{"compound": "VH", "space_group": "Fm-3m", "system": "on the lattice of NiH", "method": "MACE-MPA-0 (machine-learned potential)", "remark": "without LO-TO splitting", "maximum zone-center phonon frequency (no LO-TO splitting) [cm⁻¹]": 1405}
{"compound": "MoSeTe", "space_group": "P-3m1", "system": "biaxially strained by +3% in the (0001) plane, cell otherwise fixed", "method": "PBE+D3(BJ)", "remark": "without LO-TO splitting", "maximum zone-center phonon frequency (no LO-TO splitting) [cm⁻¹]": 313}
{"compound": "Hg3S2Se", "space_group": "P3m1", "method": "r2SCAN", "remark": "without LO-TO splitting", "maximum zone-center phonon frequency (no LO-TO splitting) [cm⁻¹]": 270}
{"compound": "delta-GaSe", "experiment": "GaSe (ε, P-6m2): highest zone-centre phonon 308.6 cm⁻¹ (298 K, A1' mode, Raman)", "method": "PBE+D3(BJ)", "remark": "without LO-TO splitting", "maximum zone-center phonon frequency (no LO-TO splitting) [cm⁻¹]": 303}
{"compound": "rutile SnO2", "system": "under +2.25% shear between [100] and [001]", "experiment": "unstrained SnO2 (rutile, P42/mnm): highest zone-centre phonon 779.2 cm⁻¹ (powder, Raman)", "method": "PBE+SOC", "remark": "without LO-TO splitting", "maximum zone-center phonon frequency (no LO-TO splitting) [cm⁻¹]": 707}
{"compound": "K4SrSe2I2", "space_group": "P4/mmm", "method": "PBEsol", "remark": "without LO-TO splitting", "maximum zone-center phonon frequency (no LO-TO splitting) [cm⁻¹]": 207}
{"compound": "In8N5P3", "space_group": "P3m1", "method": "PET-OMat-S (machine-learned potential)", "remark": "without LO-TO splitting", "maximum zone-center phonon frequency (no LO-TO splitting) [cm⁻¹]": 509}
{"compound": "K2As2SnS6", "space_group": "P-3", "method": "PBEsol", "remark": "without LO-TO splitting", "maximum zone-center phonon frequency (no LO-TO splitting) [cm⁻¹]": 387}
{"compound": "ordered YIn0.5Ga0.5O3", "space_group": "P-6m2", "method": "MACE-MPA-0+D3(BJ) (machine-learned potential)", "remark": "without LO-TO splitting", "maximum zone-center phonon frequency (no LO-TO splitting) [cm⁻¹]": 700}
{"compound": "YCd3", "space_group": "Fm-3m", "system": "at 1 GPa", "method": "r2SCAN", "remark": "without LO-TO splitting", "maximum zone-center phonon frequency (no LO-TO splitting) [cm⁻¹]": 162}
{"compound": "cubic HfO2", "space_group": "Fm-3m", "system": "at 12 GPa", "experiment": "HfO2 (P21/c) at ambient pressure: highest zone-centre phonon 773 cm⁻¹ (Raman scattering)", "method": "PBEsol", "remark": "without LO-TO splitting", "maximum zone-center phonon frequency (no LO-TO splitting) [cm⁻¹]": 624}
{"compound": "Y4Bi3Sb", "space_group": "Pm-3m", "system": "under +3% shear between [110] and [001]", "method": "r2SCAN", "remark": "without LO-TO splitting", "maximum zone-center phonon frequency (no LO-TO splitting) [cm⁻¹]": 152}
{"compound": "GeSn2N4", "space_group": "I-42d", "system": "at 8 GPa", "method": "PET-OMat-S (machine-learned potential)", "remark": "without LO-TO splitting", "maximum zone-center phonon frequency (no LO-TO splitting) [cm⁻¹]": 749}
{"compound": "LaLuAl2O6", "space_group": "I-42m", "method": "SevenNet-0 (machine-learned potential)", "remark": "without LO-TO splitting", "maximum zone-center phonon frequency (no LO-TO splitting) [cm⁻¹]": 739}
{"compound": "Cd2AsCl", "space_group": "P3m1", "system": "[0001] axis strained uniaxially by -2%", "method": "PBEsol", "remark": "without LO-TO splitting", "maximum zone-center phonon frequency (no LO-TO splitting) [cm⁻¹]": 211}
{"compound": "CdHgTe2", "space_group": "P3m1", "system": "at 2 GPa", "method": "MACE-MPA-0+D3(BJ) (machine-learned potential)", "remark": "without LO-TO splitting", "maximum zone-center phonon frequency (no LO-TO splitting) [cm⁻¹]": 150}